Simulation summary

Ta3Mo3Al2C4 in P-3m1 was studied in r2SCAN meta-GGA, where its density of states within about 0.4 eV of the Fermi energy equals 0.450 states/eV per atom.

NSr₃Zn in Pm3̄m was studied in HSE03, where its computed VBM–CBM gap equals 0.00 eV.

delafossite CuGaO2 in R-3m was studied in DFT (PBEsol), where its lowest optical phonon frequency at Γ (imaginary shown as negative) equals 130.6 cm^-1, its average electronic part of the relative permittivity equals 5.934, its long-wavelength refractive index n∞ averaged over polarisation directions equals 2.436 and its extraordinary minus ordinary refractive index equals -0.293.

Within DFT (PBEsol), PbSnSSe in R-3m is found to have a cell volume per atom of 26.0 Å^3/atom.

Within DD-r2SCANH+SOC, HgMg₆S₆Se in R3m is found to have a computed VBM–CBM gap of 2.99 eV.

Within PET-OMat-S (machine-learned potential), SrIrCoSi2 in I-4m2 is found to have a lowest optical phonon frequency at Γ (imaginary shown as negative) of 134.6 cm^-1.

Within r2SCAN meta-GGA, KLaRbSTe₃Y in Pm is found to have a low-frequency dielectric constant of 11.8.

Within DFT (PBEsol), MoPt2 in Immm is found to have a computed VBM–CBM gap of 0.00 eV.

ZrNb2Se4Te2 in P3m1 was studied in HSE06+D3(BJ), where its computed VBM–CBM gap equals 0.00 eV.

Within WC, calcia (CaO) in P6₃/mmc ((0001)-plane biaxial strain: -0.75%) is found to have a computed VBM–CBM gap of 3.18 eV. Measurements on unstrained CaO (Fm-3m) find a band gap of 7.0 eV.

Within PET-OMat-S (machine-learned potential), YAlF6 in Fm-3m (+3% biaxial strain in the (001) plane) is found to have a cell volume per atom of 17.0 Å^3/atom.

Fe₂NiPt₃ in C2/m was studied in PET-OMat-S (machine-learned potential), where its Hill-averaged shear modulus GH equals 116.0 GPa, its isotropic Young's modulus in the Voigt–Reuss–Hill (VRH) scheme equals 297.6 GPa, its Poisson's ratio νH in the Hill approximation equals 0.282, its longitudinal sound speed in the polycrystalline material equals 4.900 km/s, its isotropic aggregate VS equals 2.698 km/s and its θD from elastic constants equals 379.6 K.